DFT results

HSE06 hybrid DFT run on Al2O3 (Pbcn), Co substituting for Al, 1 in 16 finished: computed largest eigenvalue gap in the neighborhood of the Fermi level = 5.036 eV, computed energy gap between occupied and unoccupied states = 5.036 eV; vs measured: undoped Al2O3 (phase not stated): band gap = 8.8 eV (approximate)
HSE06 hybrid DFT run on monoclinic zirconium dioxide, Ge-on-O substitution (Ge_O) (3-fold site), 1/16 substitution finished: computed largest eigenvalue gap in the neighborhood of the Fermi level = 2.316 eV, computed energy gap between occupied and unoccupied states = 1.711 eV; vs measured: undoped ZrO2 (P21/c): band gap = 5.5 eV
GW (G0W0 from r²SCAN) run on rhombohedral NaRhSe2 (R-3m, rhombohedral), Cr-on-Rh substitution (Cr_Rh), 1/7 substitution finished: computed largest eigenvalue gap in the neighborhood of the Fermi level = 1.439 eV, computed energy gap between occupied and unoccupied states = 1.439 eV
r2SCAN meta-GGA run on orthorhombic ZrSnS3Se (Imm2, orthorhombic), neutral missing Sn atom (v_Sn), 24 atoms/cell finished: computed largest eigenvalue gap in the neighborhood of the Fermi level = 0.302 eV, computed energy gap between occupied and unoccupied states = 0.302 eV
HSE06 hybrid DFT run on tetragonal Ca3AsClBr2 (P4/mmm, tetragonal) finished: computed largest eigenvalue gap in the neighborhood of the Fermi level = 2.546 eV, computed energy gap between occupied and unoccupied states = 2.546 eV
HSE06 hybrid DFT run on trigonal LaNiO6At (P312, trigonal), neutral H interstitial (H_i), 27 atoms/cell (remark: doubtful) finished: computed largest eigenvalue gap in the neighborhood of the Fermi level = 0.961 eV
HSE06 hybrid DFT run on cubic ordered Mg0.75Hg0.25Se (P-43m, cubic), Sb-on-Se substitution (Sb_Se), 1/16 substitution (remark: doubtful: the run may have ended in a false, metastable or unconverged electronic or spin state) finished: computed largest eigenvalue gap in the neighborhood of the Fermi level = 1.266 eV, computed energy gap between occupied and unoccupied states = 0.000 eV
LAK run on cubic MgAgP (F-43m, cubic), neutral missing Mg atom (v_Mg), 24 atoms/cell finished: computed largest eigenvalue gap in the neighborhood of the Fermi level = 0.960 eV, computed energy gap between occupied and unoccupied states = 0.000 eV
HSE12 run on triclinic ferric phosphate (P-1, triclinic) finished: computed largest eigenvalue gap in the neighborhood of the Fermi level = 4.936 eV, computed energy gap between occupied and unoccupied states = 4.936 eV, maximum local spin moment = 4.151 μB; vs measured: FePO4 (Pnma): ordered moment = 4.15 μB (for Fe, at 2 K, by neutron diffraction, on a powder)
r2SCAN meta-GGA run on orthorhombic ordered Ga0.75Al0.25P0.5As0.5 (Amm2, orthorhombic), Sb-on-As substitution (Sb_As), 1/8 substitution finished: computed largest eigenvalue gap in the neighborhood of the Fermi level = 1.421 eV, computed energy gap between occupied and unoccupied states = 1.421 eV
HSE06 hybrid DFT run on monoclinic ordered Cd0.75Zn0.25Se0.5Te0.5 (Pm, monoclinic) finished: computed largest eigenvalue gap in the neighborhood of the Fermi level = 1.348 eV, computed energy gap between occupied and unoccupied states = 1.348 eV
DFT (PBEsol) run on trigonal ordered CuGa0.75Al0.25O2 (P-3m1, trigonal), N-on-O substitution (N_O) (site 1 of 4), 12.5% N doping (remark: doubtful: the moment doesn't fit the electron count, so bands are partly filled on this k-mesh) finished: computed largest eigenvalue gap in the neighborhood of the Fermi level = 0.373 eV, computed energy gap between occupied and unoccupied states = 0.000 eV
r²SCAN+D3(BJ)-ATM run on orthorhombic ordered Mg0.375Cd0.5Zn0.125O (Pmm2, orthorhombic), neutral missing Cd atom (v_Cd) (site 2 of 3), 32 atoms/cell (remark: doubtful: the moment doesn't fit the electron count, so bands are partly filled on this k-mesh) finished: computed largest eigenvalue gap in the neighborhood of the Fermi level = 1.230 eV, computed energy gap between occupied and unoccupied states = 0.000 eV
HSE06 hybrid DFT run on Cs3NbO8 (I-42m) finished: computed largest eigenvalue gap in the neighborhood of the Fermi level = 4.671 eV, computed energy gap between occupied and unoccupied states = 4.671 eV
DFT (PBEsol) run on tetragonal ordered Mg0.5Zn0.5Se (I-42d, tetragonal) finished: computed largest eigenvalue gap in the neighborhood of the Fermi level = 1.868 eV, computed energy gap between occupied and unoccupied states = 1.868 eV
r2SCAN meta-GGA run on orthorhombic ordered Rb0.5Li0.5Br (Immm, orthorhombic) finished: computed largest eigenvalue gap in the neighborhood of the Fermi level = 4.913 eV, computed energy gap between occupied and unoccupied states = 4.913 eV
RS-DDH run on rhombohedral ordered In0.5Ga0.5AlO3 (R3m, rhombohedral), Pb-on-In substitution (Pb_In), 1/4 substitution finished: computed largest eigenvalue gap in the neighborhood of the Fermi level = 2.044 eV, computed energy gap between occupied and unoccupied states = 0.000 eV
GW (G0W0 from HSE06) run on 2H-barium nickelate (P63/mmc, hexagonal), Pt-on-Ni substitution (Pt_Ni), 1/6 substitution finished: computed largest eigenvalue gap in the neighborhood of the Fermi level = 3.746 eV, computed energy gap between occupied and unoccupied states = 3.746 eV
r²SCAN+D3(BJ) run on zinc-blende InAs (F-43m), W substituting for In, 1 in 16 (remark: doubtful) finished: computed largest eigenvalue gap in the neighborhood of the Fermi level = 0.397 eV; vs measured: undoped InAs (sphalerite, F-43m): band gap = 0.36 eV (at Γ)
HSEsol run on TaIrZn2 (F-43m), Ni substituting for Zn (next to 4 Ir and 4 Zn), 1 in 16 (remark: doubtful: a hybrid seldom loses a moment, so this one has probably kept a false state from its start) finished: computed largest eigenvalue gap in the neighborhood of the Fermi level = 0.323 eV, computed energy gap between occupied and unoccupied states = 0.000 eV, total magnetic moment per cell = 0.000 μB, maximum local spin moment = 0.000 μB
CAM-B3LYP run on Lu2Ge2O7 (C2/m) finished: computed largest eigenvalue gap in the neighborhood of the Fermi level = 8.899 eV, computed energy gap between occupied and unoccupied states = 8.899 eV
HSE06 hybrid DFT run on In4Al3Sb7 (Cm) finished: computed largest eigenvalue gap in the neighborhood of the Fermi level = 0.904 eV, computed energy gap between occupied and unoccupied states = 0.904 eV
r²SCAN50 run on triclinic RbAuS2O8 (P-1, triclinic), neutral H interstitial (H_i), 36 atoms/cell (remark: doubtful) finished: computed largest eigenvalue gap in the neighborhood of the Fermi level = 5.730 eV
DFT (PBEsol) run on tetragonal hafnium germanate (I41/amd, tetragonal) finished: computed largest eigenvalue gap in the neighborhood of the Fermi level = 4.176 eV, computed energy gap between occupied and unoccupied states = 4.176 eV